First-principles data

Crystal; Symmetry; System; Theory; Theoretical minimum direct energy gap [eV]; lab value
ordered GeS0.5Se0.25Te0.25; P21/m, monoclinic; (010) facet, 7.8-Å-thick slab; WC; 0.703; -
ordered GaTe0.5Se0.5; C2/m, monoclinic; 2D form, 1-layer; LDA; 1.504; GaTe0.5Se0.5 (alloy, monoclinic, C2/m): band gap = 1.8 eV (nanostructure, photoluminescence)
Ca2Pd2Bi; C2/c; (100) surface, 9.7 Å film; HSE06; 0.721; -
KPbF2Br; Cmcm, orthorhombic; (100) facet, 8.9-Å-thick slab; HSE06; 5.000; -
BiGaSe3; P21/m, monoclinic; -; SOGGA; 0.462; -
Sc2Zr2O7; C2/m, monoclinic; (010) facet, 8.9-Å-thick slab; HSE12; 6.013; -
hexalithium uranate; R-3m, rhombohedral; (10-11) facet, 10.3-Å-thick slab; PBEsol; 2.212; -
ordered InAs0.4Sb0.6; Imm2, orthorhombic; (100) facet, 9.0-Å-thick slab; HISS; 1.579; "bulk InAs0.4Sb0.6 (alloy, F-43m): optical gap = 0.1 eV (298 K, approximate composition of gap minimum; may be raised by Moss-Burstein shift, optical absorption)"